First-principles data

We ran HSE06 hybrid DFT on the (10-10) facet of aluminum sulfide (Al2S3) [R-3c] (7.0 Å thick) and found that its calculated band gap Eg is 3.23 eV. Experiment gives bulk Al2S3 (P61) a band gap of 4.1 eV.
When BaGaSn4 [P3m1] is calculated with rVV10 (remark: doubtful: it includes the strain energy of another functional's geometry), the enthalpy of mixing ΔH_mix from the P6/mmm end members BaSn5 and BaGa5 is 21.62 meV atom⁻¹.
When the (001) facet of AuZr2 intermetallic [I4/mmm] (5.7 Å thick) is calculated with LDA (VWN) (remark: doubtful: it includes the strain energy of another functional's geometry), the surface energy is 2.45 J m⁻².
When the Mg(Ge)⁰ defect in Mg2GeSiO6 [R3] (40 atoms/cell) is calculated with DFT (PBEsol), the calculated widest band gap in the vicinity of the Fermi level is 4.583 eV and the calculated energy of the lowest unoccupied state relative to the highest occupied state is 0.000 eV.
We ran DFT (PBEsol) on the (100) facet of indium aluminum antimonide (InAl2Sb3) [Imm2] (4.4 Å thick) and found that its surface energy is 0.48 J m⁻².
We ran DFT (PBEsol) on a vanadium-for-hafnium substitution (3-fold site) in hafnium carbide (HfC) [P63mc] (with 6.25% vanadium) and found that its unit-cell edge length a is 3.738 Å, its c is 9.512 Å, its mean dopant-site bond length (CN = 3) is 1.952 Å and its lattice volume change on a per-atom basis is 1.348 %.
When a free-standing 2D crystal of ReVS3Te [Pmn21] (layer count 2) is calculated with PBE+rVV10L (remark: doubtful), the ionization energy is 3.88 eV.
We ran DFT (PBE) on ordered Cd0.2Zn0.8S (11-20) [R3m] (7.7 Å thick) and found that its electron affinity is 3.49 eV.
We ran DFT (PBEsol) on Al4P2AsSb [Cm] (remark: doubtful) and found that its electron effective mass is 0.33 m_e.
We ran HSE06@PBE on Hf substituting for Sn in cubic SrSnO3 [Pm-3m] (1 in 8) and found that its calculated widest band gap in the vicinity of the Fermi level is 3.391 eV and its calculated energy of the lowest unoccupied state relative to the highest occupied state is 3.391 eV. When undoped SrSnO3 (Pnma) is measured, the optical gap is 4.1 eV (roughly, an indirect gap, at an unstated temperature).
When Li substituting for Zn in Mg2ZnO3 [P2/m] (1 in 8) is calculated with AM05 (remark: doubtful: the moment doesn't fit the electron count, so bands are partly filled on this k-mesh), the net spin magnetisation per cell is 0.869 μB and the highest spin moment of any atom is 0.074 μB.
We ran r2SCAN+D4 on the (11-20) surface of CdBe4S3Se2 [R3m] (7.2 Å film) (remark: doubtful: it includes the strain energy of another functional's geometry) and found that its surface energy is 0.47 J m⁻².
We ran DFT-LDA on a neutral Te vacancy (site 3 of 5) in Sc2MnGeTe5 [P3m1] (36-atom cell, from the pure elements) (remark: doubtful: it includes the strain energy of another functional's geometry) and found that its formation energy is 3.77 eV.
When Fe2P-type BaCl2 is calculated with DFT (PBEsol), the unit-cell edge length a is 7.997 Å, the c is 4.591 Å, the crystal density is 4.080 g/cc, the mean nearest-neighbour (NN) spacing is 3.115 Å and the average distance from Ba to its 9 nearest neighbors is 3.201 Å. Experimentally, it has a = 8.113, c = 4.675 Å (hexagonal). Experimentally, BaCl2 (Pnma) has a density of 3.9 g/cm³ (298 K).
We ran SevenNet-l3i5 (machine-learned potential) on SbVSe4 [Imma] (remark: without LO-TO splitting) and found that its highest phonon wavenumber at q = 0 (without LO–TO splitting) is 229 1/cm.
We ran PBE+D3+SOC on a sheet of Ga2TeSe [P3m1] (1 layer) (remark: doubtful) and found that its electron affinity is 4.15 eV.
We ran DFT (PBE) on gallium iron oxide (GaFe3O6) [R3] (remark: doubtful: it includes the strain energy of another functional's geometry) and found that its enthalpy of mixing ΔH_mix from the R-3c end members Fe2O3 and Ga2O3 is 46.21 meV atom⁻¹.
When barium strontium titanium oxide (BaSrTiO4) [I4mm] is calculated with DFT (PBEsol), the unit-cell edge length a is 3.939 Å and the c is 12.95 Å.
We ran r2SCAN meta-GGA on the Va(Sr)⁰ defect in strontium copper antimonide (SrCu2Sb2) [P4/nmm] (30 atoms/cell) and found that its average outward movement of the atoms coordinating the defect site is -0.021 Å and its greatest distance moved by any host atom is 0.051 Å.
When the (100) surface of Mg2Zn3O5 [C2/m] (3.4 Å film) is calculated with DFT (PBE), the ionization energy is 4.93 eV.
When zinc-blende CdS (110) [F-43m] (6.2 Å thick) is calculated with DFT (PBEsol), the mean nearest-neighbour (NN) spacing is 2.473 Å, the separation of the film's two opposite outermost atomic planes is 4.401 Å and the minimum nearest-neighbour distance is 2.450 Å.
We ran HSE06 hybrid DFT on the (110) surface of MgTe [F-43m] (6.9 Å film) and found that its ionization energy is 6.24 eV.
We ran DFT (PBE) on ordered Ga0.5Al0.5N (11-20) [R3m] (6.3 Å thick) and found that its ionization energy is 5.78 eV.
We ran PET-OMat-S (machine-learned potential) on HfMn3Fe3Si5Ge [P1] (remark: not the ground state) and found that its S-wave velocity of the polycrystalline material is 3.785 km s⁻¹ and its θD from elastic constants is 534.6 K.